Calculated properties

LaRh₂SiP in I4mm, No. 107
functional: SOGGA
computed band gap E_g: 0.00 eV

Mg-V-Rh compound Mg₅VRh₆ in Cmmm, No. 65, (0 1 0) face, 6.5 Å thick film
functional: r²SCAN+rVV10
computed band gap E_g: 0.00 eV

SnSO in P2₁3, No. 198
functional: M05-2X
computed band gap E_g: 3.49 eV

Sn2CdS3 in I4/mmm
functional: HISS
remark: doubtful
computed band gap E_g: 0.24 eV

titanium orthosilicate in P4̄2₁m, No. 113
functional: DFT-HSE06
computed band gap E_g: 3.40 eV

Sc-Pd-Ga compound ScPdGa in Pnma, No. 62, (0 0 1) face, 7.5 Å thick film
functional: DFT (LDA)
computed band gap E_g: 0.00 eV

potassium sodium vanadium oxide (KNa₂VO₄), (100) thin film, ~14 Å thick, indexed on the ordered crystal's axes, outermost O replaced by S
functional: DFT-PBEsol
computed band gap E_g: 2.07 eV

ZIS in P4̄2m, No. 111
functional: HLE17
computed band gap E_g: 2.23 eV
measured: ZnIn2S4 (hexagonal, P63mc): band gap 2.5 eV (powder, 300 K, UV-Vis diffuse reflectance)